Simulation summary

Compound; Symmetry; Case; Method; Remark; Result; measured
C₉H₉ClO₃; P2₁; at 1 GPa; r2SCAN+D3(BJ); doubtful: two programs disagree under rVV10; unit-cell edge length c 10.38 Å; C9H9ClO3 (P21): a = 6.377, b = 6.972, c = 10.514 Å (122 K, on the paper's own axes)
Pt₄CoAl₅; P4/mmm; +4.5% shear strain between [001] and [100]; GGA-PBEsol; -; "electronic DOS in a window of about ±0.2 eV centered on the Fermi energy 0.379 states/eV per atom; spin polarization near the Fermi level 2.08 %; largest atomic spin magnetic moment 0.683 μ_B; E_strain 8.330 meV/atom; τ 4.209 GPa"; -
Hg₃Zn₅S₅Se₃; P3m1; -1% biaxial strain in the (0001) plane; r²SCAN; -; "E_strain 1.636 meV/atom; mean in-plane stress σ_∥ (positive = tensile) -1.101 GPa"; -
Nb2Fe3Co; P63/mmc; at 12 GPa; PBEsol+DMFT; -; "largest screened d-shell local moment in the paramagnetic phase 0.495 μ_B; largest instantaneous d-shell magnetic moment 1.843 μ_B; QP mass enhancement 1.510"; -
InGa5AsBi5; P3m1; on the lattice of InGa5AsSb5; r²SCAN; -; calculated VBM–CBM gap 0.0 eV; -
Sn₆Ge₃Si₅; R3m; -; PET-OMAD-S (machine-learned potential); -; atomic volume 26 Å^3/atom; -
Rh₂CoPtAl₄; R3̄m; -2% biaxial strain in the (0001) plane; HSE; -; "electronic DOS in a window of about ±0.2 eV centered on the Fermi energy 0.139 states/eV per atom; spin polarization near the Fermi level 26.42 %; largest atomic spin magnetic moment 1.636 μ_B"; -
C26H12Br4GaS14; P21/m; +1.6% biaxial strain in the (001) plane; HSE06+D3(BJ); -; electronic DOS in a window of about ±0.4 eV centered on the Fermi energy 0.048 states/eV per atom; -
Cu₅Zn₄In; P4/mmm; +0.8% uniaxial strain along [110]; MACE-MPA-0 (machine-learned potential); -; atomic volume 14 Å^3/atom; -
HfZrTi2Fe2Ru2; P-4m2; -; SevenNet-l3i5 (machine-learned potential); -; bulk modulus B 187 GPa; -
MgLa₂SiO₆; R3̄; -; r²SCAN; -; electron band mass 0.86 m₀; -
Zr₂Ru₃PdSi₂Ge; Amm2; -; SCAN; doubtful: the average over energy may be far from the value at the Fermi level itself, and can even change the other way; electronic DOS in a window of about ±0.2 eV centered on the Fermi energy 0.592 states/eV per atom; -
Sr₅Bi₂OSe; P4/mmm; -; HSE; -; "calculated minimum direct band gap 1.444 eV; shear modulus (VRH average) 27.26 GPa; isotropic Young's modulus in the Voigt–Reuss–Hill (VRH) scheme 66.82 GPa; elastic tensor component C11 82.09 GPa; elastic tensor component C12 19.10 GPa; elastic tensor component C13 20.98 GPa"; -
Nb₈Au; I4/mmm; -1% biaxial strain in the (001) plane; HSE12s; -; calculated VBM–CBM gap 0.0 eV; -
Ta₂NiSi₂; P4/mbm; -; PET-OMat-S (machine-learned potential); -; "elastic tensor component C44 144.2 GPa; ν_H 0.298; longitudinal wave velocity of the polycrystalline aggregate 5.384 km/s; transverse elastic wave velocity in the polycrystal 2.888 km/s; Debye temperature from elastic wave velocities 394.8 K"; -
SnC₂O₄; C2/c; -0.5% biaxial strain in the (001) plane; HSE; -; calculated VBM–CBM gap 3.7 eV; -